* Sn₄Mn₃PdY₂ (No. 115), fixed Y₂PdMn₃Ga₄ cell: GGA-PBEsol net spin moment 0.72 μB per atom
* GdPdBi (P4/nmm): GGA-PBEsol net spin moment 2.43 μB per atom
* Mn₂MgO₄ (No. 227), fixed MgNi₂O₄ cell: OFR2 net spin moment 1.09 μB per atom; vs experiment: unstrained Mn2MgO4 (phase not stated): saturation moment per atom = 0.029 μB (4.2 K, approximate)
* L12 Pt₃Co, -0.5% uniaxial deformation along [001]: GGA-PBEsol net spin moment 0.71 μB per atom; vs experiment: unstrained Co0.25Pt0.75 (Pm-3m): saturation moment per atom = 0.61 μB
* Co₈TaY₃ (No. 160): LDA net spin moment 0.00 μB per atom
* Pd₂MnTa (No. 139): GGA-PBEsol (remark: not the ground state) net spin moment 0.66 μB per atom
* FeCsI₃ (No. 194), (0001)-layered antiferromagnetic order: WC net spin moment 0.00 μB per atom
* MnLi₂Cl₄ (No. 121), 120° magnetic spiral: PBEsol+U net spin moment 0.00 μB per atom
* VCuTe2 (P21/m), spins up-up-down-down: r²SCAN net spin moment 0.00 μB per atom
* Sn₃MoSe₈, atomically thin sheet: v2-sregTM (remark: not the ground state) net spin moment 0.10 μB per atom
* Au₃Co₃Fe (No. 8), +3% uniaxial deformation along [100]: GGA-PBEsol net spin moment 1.12 μB per atom
* Ni₂Co₂Ir (No. 12): LDA net spin moment 0.92 μB per atom
* Rh2CoPtAl4 (R-3m): GGA-PBEsol net spin moment 0.12 μB per atom
* MnVO4 (Pmc21): r2SCAN-L net spin moment 0.67 μB per atom
* RuLaBa₂O₆ (No. 2): EV93 net spin moment 0.30 μB per atom
* Co₇Ag (No. 187): r²SCAN net spin moment 1.58 μB per atom